DFT results

compound; space group; system; experiment; functional; remark; result
alpha-Zn₃V₂O₈; -; -; -; r²SCAN; doubtful; electron effective mass 3.16 m_e
Al₄TeSeS₂; P3m1; -; -; PBE+D3(BJ); -; formation energy -0.6 eV/atom
greenockite (CdS); -; +2.4% biaxial (0001) strain at constant perpendicular cell length; -; PET-MAD-S 1.6+D3(BJ) (machine-learned potential); -; "energy relative to the unstrained cell 12.20 meV/atom; mean in-plane stress, positive in tension 3.120 GPa"
FeI2; P-3m1; -; ordered moment 3.7 μB (for Fe); PBEsol; -; "density of states within about 0.4 eV of the Fermi level 1.040 states/eV per atom; largest spin moment on one atom 3.271 μB"
CoNiC₂; P4/mmm; fixed CoNiB₂ cell; -; LDA; -; "mean distance to the nearest neighbour 2.116 Å; mean distance from the C site to its 14 nearest neighbours 2.272 Å"
ordered Cd₀.₅Zn₀.₅Cl₂; C2/m; -; -; PET-OMAD-S+D3(BJ) (machine-learned potential); -; bulk modulus 28 GPa
Li₄PbSe₂I₂; P4/mmm; [100] axis strained uniaxially by +1.2%; -; PET-MAD-S 1.6 (machine-learned potential); -; "energy relative to the unstrained cell 0.342 meV/atom; uniaxial stress, positive in tension 0.335 GPa"
Li₂BiPF₁₂; P1̄; -; -; PW91; doubtful: it includes the strain energy of another functional's geometry; formation energy -2.4 eV/atom
SnP₃; R3̄m; [0001] axis strained uniaxially by +3%; -; PBE; without LO-TO splitting; highest zone-center phonon 397 cm-1
AgIn; P6̄m2; -; -; PBEsol; -; "density of states within about 0.2 eV of the Fermi level 0.279 states/eV per atom; mean Fermi velocity 11.63 10⁵ m/s"
Ta₄Nb₂C₃N₃; P6̄2m; -; -; PBEsol; -; "lattice constant a 5.154 Å; lattice constant c 5.704 Å; density 12.50 g/cm³; mean distance to the nearest neighbour 2.225 Å"
BiNbSe₄; P6̄m2; -; -; PBE+D3(BJ); -; formation energy -0.3 eV/atom
InAlO₃; R3m; -2.25% biaxial (101̄0) strain at constant perpendicular cell length; -; MACE-MPA-0 (machine-learned potential); -; lowest optical phonon at the zone centre (negative if imaginary) 183.3 cm⁻¹
ordered Sc₀.₅In₀.₅N; C2/m; -; -; optB88-vdW; doubtful; hole mass (harmonic mean over directions) 0.623 m_e
h-BN; P63/mmc; -; band gap 6.0 eV (hexagonal); optB88-vdW; -; computed band gap 3.6 eV
ordered AlP₀.₅As₀.₅; R3m; (112̄0) in-plane biaxial strain of -2.4%; -; PBE+D4; -; "energy relative to the unstrained cell 13.03 meV/atom; mean in-plane stress, positive in tension -4.091 GPa"